- hexagonal lutetia: hybrid DFT (HSE06) volume per atom 12.8 Å3/atom; vs lab value: Lu2O3 (I213): volume 13.94 Å³/atom (diffraction)
- NbHfSeSTe<sub>2</sub> [#156], 1/1 superlattice: rMGGAC DOS within ~0.4 eV of E<sub>F</sub> 0.464 states/eV per atom
- W<sub>3</sub>Nb [#71]: r²SCAN+rVV10+SOC (remark: doubtful: it includes the strain energy of another functional's geometry) formation energy -0.04 eV per atom
- Rh<sub>2</sub>K<sub>2</sub>SeS<sub>3</sub> [#8]: DFT (PBEsol) volume per atom 20.4 Å3/atom
- TaVNi6 [P21/m], 2 + 2 superlattice: PET-OMat-S (machine-learned potential) bulk modulus K 214 GPa
- Ba2SrBi2 [P-3m1]: PET-OMat-S (machine-learned potential) volume per atom 46.1 Å3/atom
- M-fergusonite lutetium niobate: hybrid DFT (HSE06) volume per atom 11.9 Å3/atom
- PbLi<sub>2</sub>PH [#63]: hybrid DFT (HSE06) computed energy band gap 0.00 eV
- DyAsO<sub>4</sub> (dysprosium arsenate) [#141]: PBEsol+SOC magnetic moment per atom 0.82 Bohr magnetons per atom
- chalcopyrite copper gallium telluride: DFT (PBEsol) formation energy -0.25 eV per atom; vs lab value: formation enthalpy -168.2 kJ/mol
- PbCuNi<sub>2</sub> [#59]: DFT (PBEsol) computed energy band gap 0.00 eV
- CuBS<sub>2</sub> [#122]: SevenNet-0+D3(BJ) (machine-learned potential) volume per atom 13.7 Å3/atom